Simulation summary

According to DFT-r2SCAN, LiCaSb (Pnma) has a V/N of 24.6 Å³/atom.
At the DFT-r2SCAN level, Zn2OS (I-42d) shows a V/N of 15.2 Å³/atom.
According to DFT-r2SCAN, Fe3Pd4 (I4/mmm) has a V/N of 13.9 Å³/atom.
According to DFT-r2SCAN, Fe6Ge2B (P-62m) has a V/N of 11.4 Å³/atom.
At the DFT-r2SCAN level, La2Rh3Ga (R-3m) shows a V/N of 19.1 Å³/atom.
At the DFT-PBEsol level, Y2MgO (R-3m) shows a V/N of 20.9 Å³/atom.
According to DFT-HSE06, ZrVO4 (P2/c) has a V/N of 10.3 Å³/atom.
According to DFT-r2SCAN, CaSeO3 (P21) has a V/N of 16.8 Å³/atom.
According to DFT-r2SCAN, Y3InO6 (Ia-3) has a V/N of 14.5 Å³/atom.
At the r2SCAN+U level, FeAl2O4 (Imma) shows a V/N of 9.6 Å³/atom. Experimentally, FeAl2O4 (Fd-3m) has a volume of 9.69 Å³/atom (diffraction).
At the DFT-r2SCAN level, CrCoIr2 (Pmmn) shows a V/N of 13.0 Å³/atom.
At the DFT-r2SCAN level, MnCuGa (P63/mmc) shows a V/N of 13.8 Å³/atom.
According to r2SCAN+U, MgV2O5 (Pmmn) has a V/N of 11.6 Å³/atom.
At the rev-vdW-DF2 level, Ge3Te4 (R-3m) shows a V/N of 27.5 Å³/atom.
According to DFT-r2SCAN, Cu2NiO3 (Pmmn) has a V/N of 9.8 Å³/atom.
According to DFT-r2SCAN, Cs2O2 (Immm) has a V/N of 26.3 Å³/atom. Experimentally, it has a volume of 26.11 Å³/atom (diffraction).